We ran r2SCAN on rhombohedral LaGaO3 (R-3c) (+2.4% biaxial strain in the (0001) plane) and found that its lowest optical phonon at the zone centre (negative if imaginary) is 70.99 cm⁻¹, its mean electronic relative permittivity is 4.694, its long-wavelength refractive index (mean over directions) is 2.167 and its birefringence (extraordinary less ordinary index) is -0.067.
When MgCdS2 (I-42d) is calculated with GAM, the volume is 25 Å³ per atom.
We ran CAM-B3LYP on In5Sb3Se3 (Pmm2) and found that its calculated smallest direct gap is 2.905 eV.
We ran HSE06 on PtAgIrNb (Pmmm) (cell parameters taken from NbIrRhPt) and found that its density of states within about 0.2 eV of the Fermi level is 0.723 states/eV per atom and its mean Fermi velocity is 3.954 10⁵ m/s.
When elemental nitrogen (Cmcm) (uniaxial strain ε = +1.5% along [010]) is calculated with GLLB-SC, the calculated smallest direct gap is 11.51 eV. In experiments on N2 (Pa-3), the optical gap is 8.5 eV (film, 6 K, VUV absorption).
When VTiHfN3 (P3m1) (biaxially strained by +1.6% in the (0001) plane) is calculated with PBEsol+SOC, the density of states within about 0.2 eV of the Fermi level is 0.519 states/eV per atom.
We ran evGW0@r2SCAN on PtK2S2 (Cmc21) (under an applied pressure of 1 GPa) and found that its calculated band gap is 3.0 eV.
We ran r2SCAN on HfTi3CN3 (P4mm) and found that its density of states within about 0.2 eV of the Fermi level is 0.343 states/eV per atom.
When Rh4TiIn3 (P4/mmm) is calculated with PET-OMAD-S (machine-learned potential) (remark: without LO-TO splitting), the top optical phonon is 232 cm⁻¹.
We ran r2SCAN on CsCl-type ruthenium monosilicide (uniaxial strain ε = -2.4% along [111]) and found that its density of states within about 0.2 eV of the Fermi level is 0.093 states/eV per atom, its energy relative to the unstrained cell is 5.695 meV/atom and its uniaxial stress, positive in tension is -6.358 GPa.
We ran HSE06 on ReO3-type calcium zirconium hexafluoride and found that its calculated band gap is 9.3 eV.
We ran PBEsol on YSi2 (P6/mmm) (+1.2% uniaxial strain along [1-100]) (remark: doubtful) and found that its energy relative to the unstrained cell is -1.577 meV/atom.
We ran r2SCAN-L on NiLa2P2 (I4/mmm) (biaxially strained by +3% in the (100) plane) and found that its volume is 26 Å³ per atom.
We ran HISS on Pd3TaSi2 (P4/mmm) and found that its volume is 14 Å³ per atom.
When HfSH2 (R3m) is calculated with LDA, the volume is 10 Å³ per atom.
When BaCdAg2Zn (F222) is calculated with SevenNet-l3i5 (machine-learned potential), the energy of formation is -0.2 eV per atom.
We ran PET-MAD-S 1.6 (machine-learned potential) on TaHf3CN3 (Immm) and found that its bulk modulus is 230 GPa.
When TiNbSi (I4/mmm) is calculated with PBEsol, the volume is 15 Å³ per atom.
When MnP-type tungsten monophosphide ((001) biaxial strain, ε_∥ = +4.5%, ε_⊥ = 0) is calculated with HSE06, the calculated band gap is 0.0 eV. In experiments on unstrained WP (B31, Pnma), the band gap is 0 eV (a metal, no gap).
We ran PET-OMat-S (machine-learned potential) on Sn2Mg2Se3Te (Cm) ((100) biaxial strain, ε_∥ = -3%, ε_⊥ = 0) and found that its energy relative to the unstrained cell is 13.41 meV/atom and its mean in-plane stress, positive in tension is -2.981 GPa.
We ran PBEsol on Zn2Pt6Ca3Sr (R3m) and found that its energy of formation is -0.9 eV per atom.
We ran HSE12 on SrSb2SnO6 (R3) (uniaxial strain ε = +1.5% along [0001]) and found that its calculated band gap is 4.6 eV.
When Mg4ZnSe5 (R3m) (on the lattice of Mg4ZnS5) is calculated with HSE06, the calculated smallest direct gap is 3.623 eV.
When Cs2Sr2PBi (P4mm) (biaxially strained by +3% in the (100) plane) is calculated with PBEsol, the energy relative to the unstrained cell is 8.438 meV/atom and the mean in-plane stress, positive in tension is 1.004 GPa.